DFT results

Q: What does r2SCAN give for Zn2MoO4 (C2/c, No. 15) (+1.2% uniaxial strain along [010]) (remark: doubtful)?
A: The conduction-band effective mass is 0.56 mₑ.

Task: estimate the PET-OMat-S (machine-learned potential) result for Pb3SnSeTe2S (C2, No. 5).
Answer: mean atomic volume 32.0 A^3/atom

Q: What does r2SCAN give for Ba3Mg2Cu2As4 (P-3m1, No. 164)?
A: The mean atomic volume is 25.9 A^3/atom.

Task: estimate the GAM result for Ta4RuCo7 (P2/m, No. 10) (+2.4% biaxial strain in the (001) plane, other dimensions held).
Answer: net magnetic moment μ 0.76 μB/atom

Q: What does SevenNet-0 (machine-learned potential) give for Sc5Bi4Te (I4/mmm)?
A: The B0 is 57 GPa.

Task: estimate the PBEsol result for Ir2Sn2SeS (Pc, No. 7) (+2.4% biaxial strain in the (010) plane) (remark: doubtful).
Answer: hole eff. mass (directional harmonic avg.) 0.283 mₑ

Q: What does PBEsol give for TaCo5 (C2/m)?
A: The calculated energy band gap is 0.00 eV.

Task: estimate the r2SCAN result for lead pyrotantalate (Fd-3m, No. 227) (on the lattice of Ca2Ta2O7).
Answer: B0 232 GPa

Task: estimate the B1WC result for KCuF6 (R-3, No. 148).
Answer: calculated energy band gap 2.43 eV

Q: What does HSE06 give for Nb2V3Mo (R-3m, No. 166) (-2% biaxial strain in the (0001) plane)?
A: The mean atomic volume is 15.1 A^3/atom.

Task: estimate the GLLB-SC result for SeBr3 (Cm, No. 8) (remark: doubtful).
Answer: conduction-band effective mass 2.10 mₑ

Task: estimate the PBEsol+D3 result for InAl3Te4 (P63mc) (remark: doubtful: it includes the strain energy of another functional's geometry).
Answer: formation enthalpy -0.30 eV/atom

Q: What does r2SCAN give for YbRuO3 (Pnma)?
A: The formation enthalpy is -2.26 eV/atom.

Task: estimate the r2SCAN result for Fe2CoPt2Ni3 (Pmmm, No. 47) (at 16 GPa).
Answer: net magnetic moment μ 1.39 μB/atom

Q: What does PBEsol give for Fe2Co2Si (R-3m, No. 166)?
A: The lowest zone-center optical phonon frequency (negative if imaginary) is 226.4 1/cm.

Q: What does HSE06 give for BaCuSO (Pmmm, No. 47) (+1.5% uniaxial strain along [001], other dimensions held)?
A: The mean density of states in a window of roughly ±0.2 eV centred on EF is 0.218 states/eV per atom, the avg. Fermi velocity vF is 6.843 10⁵ m/s, the ΔE vs. the undeformed cell is 1.332 meV per atom and the uniaxial stress (tension positive) is 1.386 GPa.

Task: estimate the r2SCAN result for Sc3Sb2Bi (P63/mmc).
Answer: mean atomic volume 26.2 A^3/atom

Q: What does PBEsol give for Cs2Rb2Hg2PAs (Pm, No. 6)?
A: The formation enthalpy is -0.24 eV/atom.

Q: What does r2SCAN give for MoCr2C (Cmcm, No. 63) (+1.5% uniaxial strain along [100])?
A: The mean atomic volume is 10.5 A^3/atom.

Q: What does rMS-RPBEl give for 1T-niobium disulfide (remark: doubtful: it includes the strain energy of another functional's geometry)?
A: The ΔE (vs. R3m phase) is 26.88 meV per atom.

Q: What does MS2 give for beta-CuCNS (R3m, No. 160)?
A: The mean atomic volume is 17.2 A^3/atom.
As measured, CuCNS (Pbca) has a volume of 16.53 Å³/atom (diffraction).

Q: What does r2SCAN give for TaRuCoNi (Pmmm, No. 47)?
A: The mean density of states in a window of roughly ±0.2 eV centred on EF is 0.505 states/eV per atom, the avg. Fermi velocity vF is 4.365 10⁵ m/s, the DOS spin polarization near EF is -45.03 % and the maximum local spin moment is 1.480 μ_B.

Task: estimate the r2SCAN result for HfV2C2 (Immm, No. 71) (on the lattice of TiV2C2).
Answer: mean density of states in a window of roughly ±0.2 eV centred on EF 0.335 states/eV per atom

Q: What does r2SCAN give for CuInBr4 (I-4)?
A: The polycrystalline shear modulus in the Voigt-Reuss-Hill approximation is 6.20 GPa, the VRH Young's modulus is 15.42 GPa, the elastic stiffness c11 is 13.76 GPa, the elastic stiffness c12 is 4.91 GPa and the elastic stiffness c13 is 9.66 GPa.

Task: estimate the r²SCAN+rVV10 result for manganese(II) perrhenate (P-3m1, No. 164) (remark: not the ground state).
Answer: net magnetic moment μ 0.45 μB/atom

Task: estimate the HSE06 result for BiInO3 (Pna21) (+1.6% uniaxial strain along [010], other dimensions held).
Answer: calculated minimum vertical band gap 4.264 eV

Task: estimate the r2SCAN result for NaMoIn2F6 (Fm-3m, No. 225).
Answer: formation enthalpy -2.38 eV/atom

Q: What does mTASK give for RbCO (I4/mmm)?
A: The conduction-band effective mass is 0.77 mₑ.

Task: estimate the PBEsol result for antimony trisulfide (P2_1/m, No. 11).
Answer: polycrystalline shear modulus in the Voigt-Reuss-Hill approximation 15.81 GPa, VRH Young's modulus 39.80 GPa, polycrystalline Poisson's ratio ν (Hill average) 0.259, polycrystalline P-wave velocity 3.369 km/s and aggregate shear-wave velocity VS 1.922 km/s

Task: estimate the PBEsol result for CuCoC4N4Se4 (I-4).
Answer: net magnetic moment μ 0.28 μB/atom

Q: What does HSE06 give for ordered Ta0.125Nb0.875 (Immm, No. 71)?
A: The calculated energy band gap is 0.00 eV.

Q: What does HSEsol give for Fe3Ir2PdNi6 (Pmm2)?
A: The calculated energy band gap is 0.00 eV.